Calculated properties

Task: estimate the PBE0@PBE result for the (001) face of B1 lead monoselenide (9.3 Å thick film).
Answer: electron affinity 3.25 eV
In the lab, PbSe (Fm-3m) shows an electron affinity of 4.2 eV.

Q: What does LDA give for the (100) face of ordered Ge$_{0.5}$Si$_{0.5}$O$_2$ [Pmn2$_1$, no. 31] (4.2 Å thick film)?
A: The electron affinity is 7.24 eV.

Q: What does PBEsol give for the (111) face of diamond (carbon) (hydrogen-terminated film, 4.1 Å thick)?
A: The electron affinity is 1.04 eV.

Task: estimate the PBEsol result for the (110) surface of chalcopyrite CdSiAs2 [I-42d] (8.5 Å film).
Answer: electron affinity 4.32 eV
Experimentally, CdSiAs2 (chalcopyrite, I-42d) has an electron affinity of 3.85 eV.

Q: What does HSE06@PBE give for a 2D sheet of MoSeTe (remark: doubtful)?
A: The electron affinity is 4.61 eV.

Task: estimate the revPBE result for a 2D sheet of Sb$_2$SeTe$_2$ (biaxially strained in-plane by +0.75%) (remark: doubtful).
Answer: electron affinity 4.57 eV

Q: What does r2SCAN+rVV10 give for the (100) face of anti-Ruddlesden-Popper Ca$_4$P$_2$O (4.5 Å thick film)?
A: The electron affinity is 1.89 eV.

Task: estimate the r2SCAN+D3(BJ) result for a 2D sheet of gallium monoselenide [P$\bar{6}$m2, no. 187] (1-layer slab).
Answer: electron affinity 3.58 eV
In experiments on GaSe (phase not stated), the electron affinity is 3.35 eV.

Task: estimate the r2SCAN result for the (010) face of příbramite (copper antimony diselenide) [Pnma, no. 62] (10.1 Å thick film).
Answer: electron affinity 4.45 eV
When CuSbSe2 (Pnma) is measured, the electron affinity is 3.84 eV (hydrazine solution-processed film, from valence band edge plus gap).

Q: What does PBE0@PBE give for a (0001) thin film of silicon(IV) oxide (thickness: approx. 9 Å)?
A: The electron affinity is 3.90 eV.

Task: estimate the HSE06@PBE result for a (11$\bar{2}$0) thin film of ordered Cd$_{0.5}$Zn$_{0.5}$S (roughly 8 angstroms thick, using the ordered phase's crystallographic axes, outermost sulfur atoms replaced by selenium).
Answer: electron affinity 3.60 eV

Q: What does revPBE+D3(BJ) give for a 2D sheet of ordered InTe$_{0.25}$Se$_{0.5}$S$_{0.25}$ (remark: doubtful)?
A: The electron affinity is 4.06 eV.

Q: What does PBEsol give for the (100) face of PbSnOF$_2$ [Pmmn, no. 59] (15.9 Å thick film)?
A: The electron affinity is 3.56 eV.

Task: estimate the PBE+D3(BJ) result for a 2D sheet of Mg$_2$ZnCl$_6$.
Answer: electron affinity 3.03 eV

Q: What does PBE give for the (110) face of CsCl-type caesium bromide (15.0 Å thick film)?
A: The electron affinity is 1.19 eV.

Task: estimate the revTPSS result for the (001) face of stannic sulfide [Fd$\bar{3}$m, no. 227] (7.8 Å thick film).
Answer: electron affinity 4.79 eV
When SnS2 (2H polytype, hexagonal layered, P-3m1) is measured, the electron affinity is 4.16 eV (single crystal, (001) face, 300 K, IPES and XPS secondary electron cut-off).

Q: What does r2SCAN give for a sheet of Ge2SSe [Pmc21] (1 layer)?
A: The electron affinity is 3.27 eV.

Q: What does HSE06@PBE give for a 2D sheet of Cd$_3$Br$_4$Cl$_2$ [P$\bar{1}$, no. 2] (2 layers thick)?
A: The electron affinity is 3.78 eV.

Q: What does HSE06@PBE give for the (001) face of tetragonal rutile tin(IV) oxide (4.8 Å thick film)?
A: The electron affinity is 5.60 eV.
In experiments on SnO2 (P42/mnm), the electron affinity is 4.5 eV.

Task: estimate the PBE+D3(BJ) result for a sheet of InSbSTe2 [R3m] (2 layers) (remark: doubtful).
Answer: electron affinity 5.38 eV

Q: What does PBEsol give for the (001) surface of Sc2GaN3 [I4/mmm] (13.2 Å film)?
A: The electron affinity is 3.32 eV.

Task: estimate the HSE06@PBE result for the (100) surface of Li2AgSb [Cmcm] (4.0 Å film) (remark: doubtful: the step to a band edge, which was taken from another method's bands, may not hold here).
Answer: electron affinity 2.73 eV

Task: estimate the r2SCANh result for the (11$\bar{2}$0) face of HgSnCO [R3m, no. 160] (10.9 Å thick film).
Answer: electron affinity 4.72 eV

Task: estimate the HSE06 result for the (010) face of TaVO$_5$ [P2$_1$/m, no. 11] (5.6 Å thick film).
Answer: electron affinity 4.45 eV